When Bi2Sb2S3Te3 (R3m) is calculated with r2SCAN+D3(BJ) (remark: doubtful: the k-points may have missed a band edge, or a crossing of bands), the electron band mass is 0.60 m_e.
When Cs2Sn2Br3I3 (Pmmm) (+0.75% biaxial strain parallel to (001)) is calculated with MACE-MPA-0+D3(BJ) (machine-learned potential), the volume is 43.8 A^3/atom.
We ran vdW-DF-C09 on HgCuAs (P4/nmm) (at 6 GPa) and found that its volume is 16.9 A^3/atom.
In the lab, Li2O2 (P63/mmc) shows a formation enthalpy of -151.2 kcal/mol (298 K). When LiO (lithium oxide) (P-62m) is calculated with GGA-PBEsol, the formation energy is -1.48 eV/atom.
We ran PBE+D3(BJ) on VPtSe2Te2 (Pm) and found that its formation energy is -0.36 eV/atom.
When Ga2PCl (P-6m2) is calculated with vdW-DF-C09, the electron band mass is 0.72 m_e.
In the lab, LiCl (Fm-3m) shows a density of 2.07 g/cm³ (theoretical density). In the lab, LiCl (P63mc) shows a = 3.852, c = 6.118 Å (film, 223 K, powder X-ray diffraction). We ran GGA-PBE on wurtzite LiCl and found that its density is 1.674 g cm⁻³, its mean nearest-neighbor separation is 2.389 Å, its lattice parameter along the a axis is 3.930 Å, its c lattice constant is 6.288 Å and its shortest Li–X distance (X any atom) is 2.389 Å.
When CuAl (body-centered orthorhombic) is measured, the density is 5.13 g/cm³. When the Cu-Al compound CuAl (R-3m) is calculated with GGA-PBEsol, the density is 5.611 g cm⁻³, the mean nearest-neighbor separation is 2.585 Å, the lattice parameter along the a axis is 2.755 Å, the c lattice constant is 12.23 Å and the mean distance between the aluminum site and the 6 closest atoms is 2.585 Å.
When Mn3NiN (manganese nickel nitride) (Pm-3m) is calculated with GGA-PBEsol, the magnetization M is 1.42 μ_B/atom.
When ScIn2GaO6 (scandium indium gallium oxide) (R3) (uniaxial [11-20] strain of -2.4%) is calculated with DFT-LDA, the mean lateral strain ε_lat is 0.902 %.
We ran LAK on La2RuScO6 (lanthanum ruthenium scandium oxide) (P4/mmm) (under 3 GPa pressure) and found that its density of electronic states g(E) within roughly 0.2 eV on either side of the Fermi level is 0.194 states/eV per atom and its spin polarisation near the Fermi level is -98.88 %.
We ran rSCAN on TaW3S8 (tantalum tungsten sulfide) (Pmm2) (under 8 GPa pressure) and found that its density of electronic states g(E) within roughly 0.4 eV on either side of the Fermi level is 0.200 states/eV per atom.